DFT results

1. RbSr₂BiO₅ (space group Immm): HISS calculated largest E_g near the Fermi energy 3.535 eV, calculated occupied-unoccupied gap 3.535 eV
2. Mg₃Sn₅O₈ (space group Pm): HSE06+D3(BJ) calculated largest E_g near the Fermi energy 1.175 eV, calculated occupied-unoccupied gap 1.175 eV
3. Ruddlesden-Popper Sr₂TiO₄ (space group I4/mmm), Gd(Sr), 1/10 substitution: HSE calculated largest E_g near the Fermi energy 3.297 eV, calculated occupied-unoccupied gap 0.000 eV; vs measured: undoped Sr2TiO4 (Ruddlesden-Popper n=1 layered perovskite, tetragonal, I4/mmm): band gap = 3.33 eV (powder, UV-Vis diffuse reflectance)
4. rutile SnO₂ (space group P4₂/mnm), Sc(Sn), 1/8 substitution: HSE calculated largest E_g near the Fermi energy 3.145 eV, calculated occupied-unoccupied gap 0.000 eV; vs measured: undoped SnO2 (P42/mnm): band gap = 3.6 eV (300 K, optical)
5. MoZnInF6 (space group P312), neutral Mo interstitial, 27-atom cell: HSE (remark: doubtful: the run may have ended in a false, metastable or unconverged electronic or spin state) calculated largest E_g near the Fermi energy 2.217 eV, calculated occupied-unoccupied gap 2.217 eV, total magnetic moment per cell 11 Bohr magnetons, largest local magnetic moment (spin contribution) 2.613 Bohr magnetons
6. RbScIn2Cl6 (space group R3), Pb substituting for In (site 2 of 2), 1 in 6: HSE calculated largest E_g near the Fermi energy 2.254 eV, calculated occupied-unoccupied gap 1.640 eV, total magnetic moment per cell 1 Bohr magnetons, largest local magnetic moment (spin contribution) 0.390 Bohr magnetons
7. Ga₆PAs₂Sb₃ (space group P1): HSE calculated largest E_g near the Fermi energy 0.292 eV, calculated occupied-unoccupied gap 0.292 eV
8. MgZnSeTe (space group R3m), V(Te)⁰, 28 atoms/cell: GW (G₀W₀@PBEsol) calculated largest E_g near the Fermi energy 1.476 eV, calculated occupied-unoccupied gap 1.476 eV
9. NaLiZnO₂ (space group P3m1), Ca(Na), 1/9 substitution: HSE calculated largest E_g near the Fermi energy 3.187 eV, calculated occupied-unoccupied gap 0.000 eV
10. chalcopyrite-type ZnSnP₂, Rh(Zn), 1/10 substitution: HSE calculated largest E_g near the Fermi energy 0.494 eV, calculated occupied-unoccupied gap 0.000 eV; vs measured: undoped ZnSnP2 (I-42d): band gap = 1.68 eV
11. Sr₂UCu₂S₅ (space group C2/m): CAM-B3LYP (remark: doubtful) calculated largest E_g near the Fermi energy 4.268 eV
12. cubic BaZrO₃ (space group Pm3̄m), Ir(Zr), 1/8 substitution: HSE calculated largest E_g near the Fermi energy 2.088 eV, calculated occupied-unoccupied gap 1.349 eV, total magnetic moment per cell 1 Bohr magnetons, largest local magnetic moment (spin contribution) 0.703 Bohr magnetons; vs measured: BaZrO3 (Pm-3m): optical gap = 4.76 eV (assuming an indirect gap, at an unstated temperature, from a Tauc plot of transmission, on a single crystal)
13. Sc₂ZnO₄ (space group Fd3̄m): DD-PBE0 calculated largest E_g near the Fermi energy 5.470 eV, calculated occupied-unoccupied gap 5.470 eV
14. YC₃O₆H₃ (space group R3m), V(C)⁰, 26 atoms/cell: GW (G₀W₀@HSE06) calculated largest E_g near the Fermi energy 4.533 eV, calculated occupied-unoccupied gap 4.533 eV
15. YSc₂InN₄ (space group P2/m), In(Y)⁰, 32 atoms/cell: HSEsol calculated largest E_g near the Fermi energy 1.982 eV, calculated occupied-unoccupied gap 1.982 eV
16. Na₂SVO₄F₃ (space group P1̄): CAM-B3LYP (remark: doubtful) calculated largest E_g near the Fermi energy 6.986 eV